First-principles data

Calculations on SrCa3Cl4Br4 [Cm] with DFT (PBEsol) yield an orientationally averaged electronic relative permittivity εr,∞ of 3.256 and a n_avg (long-wavelength limit, mean over directions) of 1.804.
With DFT (r2SCAN), we obtain for rock-salt SnTe [Fm-3m] (remark: doubtful: the gap is so narrow that the bands may be crossed or inverted) a calculated E_gap of 0.10 eV. Experimentally, it has a band gap of 0.18 eV.
With r²SCAN+D3(BJ), we obtain for F [R-3m] (at 4 GPa) (remark: without LO-TO splitting) a top zone-centre optical mode of 1035 1/cm.
With DD-r²SCANH, we obtain for ZnSiO3 [Amm2] (fixed ZnGeO3 cell) a calculated E_gap of 6.75 eV.
With DFT (r2SCAN), we obtain for 27R-SiC [R3m] (-1.5% uniaxial strain parallel to [1-100]) (remark: without LO-TO splitting) a top zone-centre optical mode of 970 1/cm. As measured, unstrained SiC (3-layer polytype, F-43m) has a highest zone-centre phonon of 795 cm⁻¹ (Raman).
Calculations on W2MoAl [P42/mmc] with LDA+SOC yield an electronic DOS in a window of about ±0.2 eV centered on the Fermi energy of 0.418 states/eV per atom.
With MACE-MPA-0 (machine-learned potential), we obtain for Sr4ZnCdBi4 [Cm] (ε_biax = +1.2% in the (001) plane) a minimum optical phonon frequency ω_min at the Γ point (imaginary modes negative) of 37.98 1/cm.
Calculations on Rh3PdPt2O6 [C2/m] with mBEEF yield an electronic DOS in a window of about ±0.4 eV centered on the Fermi energy of 0.146 states/eV per atom.
With DFT-LDA, we obtain for TiSn3S3Se5 [P3m1] a ΔEf of -0.59 eV/atom.
Calculations on CaCu4P2 [R-3m] (+1% biaxial strain in (0001), no Poisson relaxation) with DFT (PBEsol) yield an electronic DOS in a window of about ±0.2 eV centered on the Fermi energy of 0.204 states/eV per atom, a strain-induced change in total energy of 2.678 meV/atom and a mean in-plane stress σ∥ (positive = tensile) of 2.898 GPa.
Calculations on Zr3AgZn2 [P4mm] with vdW-DF2 yield a volume of 20.9 Å3/atom.
With hybrid DFT (HSE06), we obtain for C15 TaV2 (-3% uniaxial strain parallel to [110]) a calculated E_gap of 0.00 eV. In the lab, unstrained TaV2 (C-15, Fd-3m) shows a band gap of 0 eV (a metal, no gap).